Calculations on monoclinic LiInP2O7 [P21] with HSE06 yield a calculated maximum bandgap in the neighbourhood of the Fermi energy of 6.208 eV and a calculated energy separation between the highest filled and lowest empty states of 6.208 eV.
Calculations on hexagonal Nb2Mn3Si [P63/mmc] with HSE06 yield a calculated VBM–CBM gap of 0.00 eV.
Calculations on a germanium substitutional on phosphorus (Ge_P) (site 4 of 4) in orthorhombic In2GaP3 [Pmm2] (substitution level 1/12) with r2SCAN (remark: doubtful) yield a net μ_spin per cell of 0.194 μ_B and a max. atomic spin moment ms of 0.027 μ_B.
With PET-OMat-S (machine-learned potential), we obtain for rhombohedral CdSnAsSb [R3m] a B0 of 37 GPa.
With PBEsol, we obtain for the hexagonal Sc6ZnBi2(10-10) surface [P-62m] (6.7 Å slab) a surface energy σ of 1.14 J m-2.
With r2SCAN, we obtain for a lithium substitutional on silver (Li_Ag) in tetragonal AgCu5Zn4 [P4/mmm] (substitution level 1/4) a DOS near EF (about ±0.4 eV) of 0.256 states/eV per atom.
With LDA, we obtain for the orthorhombic MgNiIn(100) surface [Pnma] (8.5 Å slab) (remark: doubtful: it includes the strain energy of another functional's geometry) a surface energy σ of 1.43 J m-2.
In experiments on Mg0.2Zn0.8O (wurtzite, P63mc), the band gap is 3.58 eV (film, 300 K, UV-Vis transmittance and reflectance). Calculations on the orthorhombic MgZn4O5(010) surface [Immm] (8.5 Å slab) with HSE06 yield a calculated VBM–CBM gap of 2.84 eV.